| crystal | space group | case | expt. | functional | compression modulus [GPa] |
|---|---|---|---|---|---|
| Be3CdS3Se | Pmm2 | - | - | PET-OMAD-S (machine-learned potential) | 79 |
| Ti3Nb2Cr2 | C2/m | - | - | MACE-MPA-0 (machine-learned potential) | 135 |
| Ti5ScN6 | C2/m | - | - | GFN1-xTB (tight binding) | 201 |
| W6Ti3Hf5 | Pm | - | - | PET-OMat-S (machine-learned potential) | 152 |
| Mo5Sb4 | I4/m | - | - | MACE-MPA-0 (machine-learned potential) | 112 |
| Y2Ni4AlGe3 | P-4m2 | - | - | SevenNet-0 (machine-learned potential) | 115 |
| TlZnAgPd | F-43m | - | - | DFT (PBEsol) | 111 |
| CsTaCl6 | F-43m | - | - | DFT (PBEsol) | 6 |
| CuCl2 | P21/c | - | - | rVV10 | 25 |
| GaAu2Ge2 | Cmc2_1 | - | - | r2SCAN meta-GGA | 83 |
| BAl3P2As2 | Cmm2 | - | - | GFN1-xTB (tight binding) | 82 |
| AlIn7N8 | Amm2 | - | - | PET-MAD-S 1.6 (machine-learned potential) | 145 |
| Ti2MoPd | P4/mmm | - | - | optB88-vdW | 168 |
| ZnMgSrSi2 | P4_2/mmc | - | - | PET-OMat-S (machine-learned potential) | 52 |
| Ni7W | I4/mmm | - | - | EAM (force field) | 196 |
| Ni5RuWTa | Amm2 | - | - | MACE-MPA-0 (machine-learned potential) | 222 |
| Ti2Si | I4/mcm | - | - | HSE06 hybrid DFT | 158 |
| K2ScH5 | P4/mmm | on the lattice of K2AlH5 | - | DFT (PBEsol) | 34 |
| Zn2HgCdS4 | I-42m | - | - | MACE-MPA-0 (machine-learned potential) | 59 |
| PtTa | Pmma | - | - | BEEF-vdW | 236 |
| HfBa2O4 | I4/mmm | - | - | PET-OMAD-S (machine-learned potential) | 114 |
| GaScN2 | P-3m1 | - | - | r²SCAN+rVV10 | 181 |
| La3MgN | Pmmm | - | - | SevenNet-0 (machine-learned potential) | 38 |
| PtNb | R-3m | - | - | DFT (PBEsol) | 241 |
| AlPdTcTi | F-43m | - | - | r2SCAN meta-GGA | 200 |
| GaMnPdHf | F-43m | - | - | DFT (PBEsol) | 181 |
| Na2O | Pnma | - | Na2O (Fm-3m): bulk modulus = 55.6 GPa (synchrotron powder X-ray diffraction in a diamond anvil cell) | DFT (PBEsol) | 45 |
| CuCoRuTa | Pmmm | - | - | MACE-MPA-0 (machine-learned potential) | 247 |
| NiLuLiGe | F-43m | - | - | DFT (PBEsol) | 105 |
| Pt3ZrGe2Si2 | Pm | - | - | r2SCAN meta-GGA | 142 |
| RhIn2 | Fm-3m | - | - | r2SCAN meta-GGA | 107 |
| FeNiPt6 | I4/mmm | - | - | SevenNet-0 (machine-learned potential) | 156 |